DFT results

formula  space group  case  functional  remark  highest zone-center phonon [cm-1]  experimental value
KNaGa2Te4  I422  -1% uniaxial strain along [110]  PBEsol  without LO-TO splitting  224  -
TaZrCSi  R3m, #160  -  PET-OMat-S (machine-learned potential)  without LO-TO splitting  619  -
Ag2FeNi3O8  R-3m  -  MACE-MPA-0 (machine-learned potential)  without LO-TO splitting  521  -
Al₄PSbAs₂  I-4, #82  +1.6% biaxial strain parallel to (001)  PBEsol  without LO-TO splitting  381  -
ZrPb₂GeO₆  Amm2, #38  -  SevenNet-l3i5 (machine-learned potential)  without LO-TO splitting  690  -
Ga₄InP₅  R3m, #160  -  PET-OMat-S (machine-learned potential)  without LO-TO splitting  372  -
SnHfPb₂S₆  Pmm2, #25  -  PET-OMat-S (machine-learned potential)  without LO-TO splitting  390  -
AlGa₂InSb₄  Pmm2, #25  6 GPa  PET-OMat-S (machine-learned potential)  without LO-TO splitting  349  -
AlTi  P-6m2, #187  -  EAM (force field)  without LO-TO splitting  278  -
Nb₂PbLi₂O₇  I4/mmm, #139  -  MACE-MPA-0 (machine-learned potential)  without LO-TO splitting  762  -
Ga2PAs  P3m1  -  PBEsol  without LO-TO splitting  350  -
Hf₂Si₃CGe₄  R3m, #160  -  PET-MAD-S 1.6 (machine-learned potential)  without LO-TO splitting  741  -
Al2AsN  P4/mmm  -3% uniaxial strain along [100]  PET-MAD-S 1.6 (machine-learned potential)  without LO-TO splitting  498  -
Te-I  -  -  PET-OMat-S+D3(BJ) (machine-learned potential)  without LO-TO splitting  136  highest zone-centre phonon 140 cm⁻¹ (trigonal, 300 K, Raman scattering)
Ni₃CoFe₂Mn₂  P4mm, #99  -  PET-OMat-S (machine-learned potential)  without LO-TO splitting  274  -
GaAl2As3  I-4m2  -1% biaxial strain in the (001) plane  PBE  without LO-TO splitting  381  -
ScInN₂  P3m1, #156  9 GPa  PBEsol  without LO-TO splitting  584  -
PdAu  R-3m  +0.8% biaxial strain in the (0001) plane  EAM (force field)  without LO-TO splitting  170  -
Sr₂BaO₃  P-3m1, #164  -3% strain along [0001], no Poisson relaxation  RPBE  without LO-TO splitting  416  -
TiSSe  -  two-dimensional structure  PBEsol  without LO-TO splitting  371  -
SrBaF₄  P4/mmm, #123  -  LDA  without LO-TO splitting  358  -
IrSi  P2₁3, #198  ε_[001] = +1%, uniaxial  r²SCAN  without LO-TO splitting  354  -
L10 MnNi  P4/mmm, #123  -  CHGNet 0.3.0 (machine-learned potential)  without LO-TO splitting  130  -
CoMgGeO₄  Imma, #74  -  PBEsol  without LO-TO splitting  664  -
α-quartz SiO₂  -  -  PBE  without LO-TO splitting  1130  highest zone-centre phonon 1157 cm⁻¹ (1.5 K, infrared reflectivity fit)
TiSn₂Pb₃O₉  Pm, #6  -  MACE-MPA-0+D3(BJ) (machine-learned potential)  without LO-TO splitting  715  -
zinc-blende InAs  F-43m  +2.25% biaxial strain in the (110) plane, other dimensions held  r²SCAN  without LO-TO splitting  199  unstrained InAs (zinc blende, F-43m): highest zone-centre phonon 217.3 cm⁻¹ (300 K, Raman)
AgLi₂  P6/mmm, #191  constrained to the Li₂Pt lattice  PET-MAD-S 1.6 (machine-learned potential)  without LO-TO splitting  486  -
monoclinic NiP₂  -  +0.8% biaxial strain parallel to (100)  MACE-MPA-0+D3(BJ) (machine-learned potential)  without LO-TO splitting  382  -
zinc-blende InSb  F-43m  -  r²SCAN  without LO-TO splitting  174  highest zone-centre phonon 180 cm⁻¹ (zinc blende, Raman spectroscopy)
rhombohedral Sb₂Se₃  -  -  PBE+D3  without LO-TO splitting  204  Sb2Se3 (Pnma): highest zone-centre phonon 213 cm⁻¹ (at 300 K, by Raman spectroscopy, on a single crystal)
rutile SnO₂  -  -  PET-MAD-S 1.6 (machine-learned potential)  without LO-TO splitting  760  highest zone-centre phonon 782 cm⁻¹ (rutile, single crystal, B2g)